DFT results

| Compound | Symmetry | System | lab value | Theory | Remark | Result |
|---|---|---|---|---|---|---|
| LiTi2N3 | Immm | - | - | r²SCAN | - | density 4.31 g/cm³; energy above competing phases -18 meV/atom; cohesive energy 5.83 eV/atom |
| Ca2Tl8N | P-3m1 | - | - | r2SCAN+rVV10 | - | volume 26.4 Å³ per atom |
| AcAu2In | Fm-3m, no. 225 | - | - | r2SCAN, from the optical spectrum | - | plasma energy of the free electrons 6.01 eV |
| CaCuZn4 | P-6m2, no. 187 | - | - | r²SCAN | - | energy of formation -0.25 eV per atom |
| Y6B7F6 | C2/m | - | - | r2SCAN+rVV10 | - | ratio of the second-greatest to the greatest of the three principal plasma energies 0.52 |
| quartz-type BPO4 | P3121 | gap: G0W0 | - | the Bethe-Salpeter equation (on r2SCAN's bands) | - | binding energy of the lowest singlet exciton by the Bethe-Salpeter equation 1.143 eV; separation of the lowest singlet from the first that isn't dark 83 meV; height of the lowest singlet exciton above the lowest triplet 418.4 meV |
| Li2TiO3 | Pmmn, no. 59 | - | - | HSE06 | without LO-TO splitting | top optical phonon 721 cm⁻¹ |
| AuScGeTe3 | R3m, no. 160 | - | - | r2SCAN+rVV10 | - | lowest optical vibration -26 cm⁻¹; highest vibration at Γ, with the longitudinal shift 251 cm⁻¹ |
| HfTe3 | C2/m, no. 12 | - | - | r2SCAN, for the best-conducting or the mean polarisation | - | energy of the lowest plasmon for the best-conducting or the mean polarisation 17.88 eV |
| PbS | I4/m, no. 87 | - | PbS (phase not stated): band gap 0.4 eV (195 K) | r²SCAN | - | calculated band gap 1.16 eV |
| K3Cu3P2 | R-3m, no. 166 | - | volume 23.53 Å³/atom (diffraction) | PBEsol, at 300 K with vibrations | - | volume at 300 K with vibrations by PBEsol 23.11 Å³ per atom |
| Li3BO3 | P63/m, no. 176 | - | - | r2SCAN+rVV10 | without LO-TO splitting | top optical phonon 1306 cm⁻¹ |
| NaCu4S4 | P-3m1 | - | - | r²SCAN | - | calculated band gap 0.00 eV |
| HgZnAs4 | F222 | - | - | r2SCAN+rVV10 | - | volume 23.2 Å³ per atom |
| Li2CuNbS4 | P31, no. 144 | - | - | HSE06 | - | calculated band gap 3.04 eV |
| LuBi2S4Cl | C2/m, no. 12 | - | - | r²SCAN | - | energy of formation -1.15 eV per atom |